Computed values

crystal, symmetry, system, functional, V/N [Å3/atom], measured
Mg4Ni, No. 87, -, r²SCAN, 18.6, -
LiV2O5, No. 31, -, r²SCAN+U, 11.8, LiV2O5 (Cmcm): volume = 12.53 Å³/atom (diffraction)
Sc2Ir6B, Fm-3m, -, r²SCAN, 14.3, -
Mg9Sn5, P63/m, -, r²SCAN, 23.9, -
Sb4(BO4)(PO4)3, Cm, -, vdW-DF-cx, 12.2, -
GaAlTe2Se, No. 9, -, HSE, 30.4, -
Sc20Si4NS16, No. 81, non-spin-polarized, r²SCAN, 18.3, -
Er2SiI2, No. 166, -, HSE06+D3, 29.8, -
La27Pt17Si, No. 1, -, r²SCAN, 28.0, -
CaMg28Cr2SnO32, Fmm2, -, HSE, 9.8, -
pyrite-type CdSe2, -, -, r²SCAN+rVV10, 24.4, -
AgPb4, No. 68, -, r²SCAN, 29.1, -
Sr2BN2I, No. 11, -, r²SCAN, 24.1, volume = 23.97 Å³/atom (diffraction)
Sn5Te6, No. 166, -, HSE, 32.4, -
Sc3FeSi3, No. 12, -, r²SCAN, 16.9, -
ZrRu4Ga3, No. 166, -, r²SCAN, 14.4, -
CsCl-type LiPd, Pm-3m, -, r²SCAN, 13.0, volume = 13.19 Å³/atom (diffraction)
CoNb3Se8, No. 10, -, r²SCAN+rVV10, 21.7, -
In2TeSe2, Cc, -, r²SCAN, 32.2, -
Cu8NiGa7O16, No. 1, -, r²SCAN, 11.7, -
MAX-phase Mo2GaC, -, -, revTPSS, 13.1, -
Pb24HfTi7O40, No. 1, -, r²SCANh, 18.2, -
Cr2GaC, No. 194, -, r²SCAN, 11.9, -
Zr2TcTl, No. 225, -, r²SCAN, 20.1, -